Computed values

Formula & Space group & Case & Theory & Calculated band gap [eV] & measured \\
\hline
Lu2HgO2Cl4 & P-3m1, No. 164 & start: r²SCAN & GW (G0W0@r2SCAN) & 4.54 & - \\
RbZr2F9 & Pnma, No. 62 & - & r2SCAN meta-GGA & 6.40 & - \\
Na3BiS4 & I-43m, No. 217 & - & r2SCAN meta-GGA & 1.10 & - \\
Lu2TeO6 & P4_2/mnm, No. 136 & - & HSE06 hybrid DFT & 4.70 & - \\
Sn2SeI2 & P-3m1, No. 164 & - & HSE06 hybrid DFT & 1.06 & - \\
LiAlC & F-43m, No. 216 & - & HSE06 hybrid DFT & 1.54 & - \\
SrCaGe & Pnma, No. 62 & - & HSE06 hybrid DFT & 0.86 & - \\
wolframite-type MgWO4 & P2/c, No. 13 & - & DD-r2SCANH with spin-orbit coupling & 5.86 & band gap 4.06 eV (wolframite, monoclinic) \\
RbTl3Br4 & Im-3m & - & HSE06 hybrid DFT & 2.63 & - \\
BaRh3Be2 & P6/mmm, No. 191 & - & DFT (PBE) & 0.00 & - \\
AgMgInI6 & R3, No. 146 & - & HSE06 hybrid DFT & 2.27 & - \\
Ba3GeTe & Pnma, No. 62 & - & HSE06 hybrid DFT & 0.00 & - \\
CsClF2 & Pnma, No. 62 & - & HSE06 hybrid DFT & 5.98 & - \\
corundum-type Rh2O3 & - & - & HSE06 hybrid DFT & 2.53 & band gap 1.4 eV (I) \\
ordered LiMg0.5Zn0.5Sb & Pmc2_1, No. 26 & - & HSE06 hybrid DFT & 0.98 & - \\
BiFeO4 & Cmmm, No. 65 & - & HSE06 hybrid DFT & 1.19 & - \\
CaLuC4 & I41/amd & - & r2SCAN meta-GGA & 0.00 & - \\
Na4Be3P3Br & P-6m2, No. 187 & - & r2SCAN+rVV10 & 1.18 & - \\
KZnVO4 & I-4, No. 82 & - & HSE06 hybrid DFT & 5.17 & - \\
Na2TiMoO6 & P-1, No. 2 & - & HSE06 hybrid DFT & 4.39 & - \\
La2AlCl & R-3m, No. 166 & - & r2SCAN+rVV10 & 0.00 & - \\
SbAsO4 & C2/c & - & r2SCAN+D4 & 2.77 & - \\
SnBr2 & Pnna, No. 52 & - & HSE06 hybrid DFT & 2.89 & SnBr2 (Pnma): band gap 3.4 eV \\
SrCd2As2 & P-3m1, No. 164 & - & DD-RSH-CAM with spin-orbit coupling & 0.90 & - \\